As measured, CuBS2 (I-42d) has an optical gap of 3.61 eV (at an unstated temperature, by diffuse reflectance, on a powder). r2SCAN predicts that Ti at the Cu position in chalcopyrite CuBS2 (10% Ti doping) has a calculated maximum bandgap in the neighbourhood of the Fermi energy of 0.945 eV and a calculated ε(lowest unoccupied) − ε(highest occupied) of 0.000 eV.